PBE run on manganese aluminium boride MAB phase, uniaxial strain ∥ [100]: -1.2% finished: d_max from B to its first coordination shell = 1.739 Å, average transverse strain = 0.437 %
PBEsol run on orthorhombic TaNb7N8 [Fmm2, no. 42], uniaxial strain ∥ [001]: -1% finished: E_strain = 1.693 meV atom⁻¹, uniaxial normal stress (compression negative) = -5.154 GPa
PBEsol run on tetragonal AlGa2P3 [I-4m2, no. 119], (001) plane strained biaxially by +1% finished: a-axis length = 3.893 Å, cell length c = 16.18 Å, ρ_calc = 3.514 g/cm3, average nearest-neighbour interatomic distance = 2.367 Å, distance from aluminum to the closest atom in its first coordination shell = 2.370 Å, d_max from Al to its first coordination shell = 2.370 Å
PBE run on rhombohedral Li4Mg2PbSn [R-3m, no. 166], uniaxial strain ∥ [0001]: -1.5% finished: average transverse strain = 0.058 %
LDA run on orthorhombic Pb2BiTaO6 [Pmm2, no. 25], pressurized to 1.5 GPa finished: computed smallest direct gap = 1.378 eV
PBE run on cubic CsRbPtCl6 [F-43m, no. 216], pressurized to 6 GPa finished: a-axis length = 9.517 Å, ρ_calc = 4.825 g/cm3, average nearest-neighbour interatomic distance = 2.559 Å, distance from cesium to the closest atom in its first coordination shell = 3.365 Å, d_max from Cs to its first coordination shell = 3.365 Å, volumetric strain = -23.25 %
PBE run on orthorhombic Zr2Sn3O10 [Cmmm, no. 65] finished: hole effective mass (harmonic mean over directions) = 1.819 m_e, G_Hill = 87.13 GPa, VRH-averaged elastic modulus E = 225.2 GPa
PET-OMat-S (machine-learned potential) run on SrCaTiMnO6 [Pmmm], +0.75% biaxial strain in the (001) plane finished: E_strain = 1.283 meV atom⁻¹, mean in-plane normal stress in the tension-positive convention = 2.341 GPa
PBE run on monoclinic NaCo5O3F5 [Cm, no. 8], uniaxial strain ∥ [010]: -3% (remark: not the ground state) finished: d_max from O to its first coordination shell = 2.028 Å, average transverse strain = 0.879 %
PBEsol run on hexagonal Nb4VN5 [P-6m2, no. 187], (0001) plane strained biaxially by +2% finished: a-axis length = 2.957 Å, cell length c = 13.95 Å, ρ_calc = 7.742 g/cm3, average nearest-neighbour interatomic distance = 2.195 Å, distance from niobium to the closest atom in its first coordination shell = 2.216 Å, d_max from Nb to its first coordination shell = 2.228 Å
PBE+D3(BJ) run on trigonal In4Se3S [P3m1, no. 156], uniaxial strain ∥ [1-100]: +1% finished: average transverse strain = -0.283 %
PBEsol run on monoclinic ScCu2InO4 [C2/m, no. 12] (remark: without LO-TO splitting) finished: maximum zone-center phonon frequency (no LO-TO splitting) = 676 cm^-1
PBEsol run on orthorhombic Pt2GeSi [Pmc21, no. 26], uniaxial strain ∥ [001]: -1.2% finished: d_max from Ge to its first coordination shell = 2.938 Å, average transverse strain = 0.413 %
r2SCAN+rVV10 run on alpha-tin(II) oxide, (001) plane strained biaxially by +1.6% finished: computed energy band gap = 0.3 eV; vs expt.: unstrained SnO (P4/nmm): band gap 0.7 eV
PBEsol run on hexagonal In2GaAlSe6 [P-6m2, no. 187] (remark: without LO-TO splitting) finished: maximum zone-center phonon frequency (no LO-TO splitting) = 353 cm^-1
PBEsol run on monoclinic SnGeSi4O12 [C2, no. 5], (001) plane strained biaxially by -1.6% finished: E_strain = 1.928 meV atom⁻¹, mean in-plane normal stress in the tension-positive convention = -1.083 GPa
PBEsol run on Cu [Fm-3m], +3% uniaxial strain along [111] finished: a-axis length = 3.582 Å, ρ_calc = 9.192 g/cm3, average nearest-neighbour interatomic distance = 2.501 Å, distance from copper to the closest atom in its first coordination shell = 2.501 Å, d_max from Cu to its first coordination shell = 2.564 Å, average transverse strain = -0.694 %; vs expt.: unstrained Cu (cubic, Fm-3m): density 8.93 g/cm³ (298 K); unstrained Cu (fcc, Fm-3m): a = 3.62 Å (300 K)
PBE run on orthorhombic Fe6Co5Ni [Pmmm, no. 47] finished: DOS near E_F (about ±0.4 eV) = 0.842 states/eV per atom, spin polarization near the Fermi level = -62.29 %, largest atomic spin magnetic moment = 2.807 μB
rVV10 run on rhombohedral MoAsF [R3m, no. 160], uniaxial strain ∥ [1-100]: +2.25% finished: E_strain = 3.911 meV atom⁻¹, uniaxial normal stress (compression negative) = 3.415 GPa
LDA run on MnAl [Pm-3m], +3% shear strain between [110] and [001] finished: magnetization M = 0.9 μB per atom
MACE-MPA-0 (machine-learned potential) run on hexagonal Ta3SnTe6 [P63/mcm, no. 193] finished: G_Hill = 21.62 GPa, VRH-averaged elastic modulus E = 53.58 GPa, C11 = 84.47 GPa, C12 = 18.10 GPa, C13 = 20.67 GPa, C33 = 38.91 GPa
PBE run on orthorhombic CrWB2 [Amm2, no. 38], (100) plane strained biaxially by +2.4% finished: mean atomic volume = 10 Å^3/atom
PBE run on β-SrSi2 [I41/amd] finished: DOS near E_F (about ±0.2 eV) = 0.294 states/eV per atom
r2SCAN run on Sr2AlTaO6 [P4/mmm], +1.5% biaxial strain in the (001) plane, other dimensions held finished: average nearest-neighbour interatomic distance = 2.101 Å, distance from tantalum to the closest atom in its first coordination shell = 1.961 Å, d_max from Ta to its first coordination shell = 1.995 Å
r2SCAN run on Sn3Si3N8 [Pm], -1.2% biaxial strain in the (010) plane finished: computed energy band gap = 2.1 eV
WC run on PbSnO3 [P4mm] (remark: without LO-TO splitting) finished: maximum zone-center phonon frequency (no LO-TO splitting) = 642 cm^-1
MACE-MPA-0 (machine-learned potential) run on rhombohedral Li2TaNbO6 [R3, no. 146], sheared by +1.12% between the [11-20] and [0001] axes finished: E_strain = 0.274 meV atom⁻¹, shear stress τ = 0.719 GPa
HSE06 run on cubic AlRuO3 [Pm-3m, no. 221] (remark: not the ground state; doubtful) finished: largest atomic spin magnetic moment = 3.718 μB
HSE06 run on chromic bromide, 2D sheet, biaxial strain ε_∥ = +1% finished: largest atomic spin magnetic moment = 2.994 μB
PBEsol+U run on tetragonal SbVO4 [I-4m2, no. 119] (remark: not the ground state) finished: magnetization M = 0.3 μB per atom
revTPSS run on B2 IrAl, pressurized to 2 GPa finished: mean magnitude of the group velocity on the Fermi surface = 4.114 10⁵ m/s
PBE+D3(BJ) run on P-aurous bromide, uniaxial strain ∥ [100]: -1.5% finished: cell length c = 12.40 Å, ρ_calc = 8.439 g/cm3, average nearest-neighbour interatomic distance = 2.487 Å, distance from bromine to the closest atom in its first coordination shell = 2.487 Å, d_max from Br to its first coordination shell = 2.487 Å, average transverse strain = 0.626 %; vs expt.: unstrained AuBr (P42/ncm): a = 4.296, c = 12.146 Å (diffraction); unstrained AuBr (phase not stated): density 7.9 g/cm³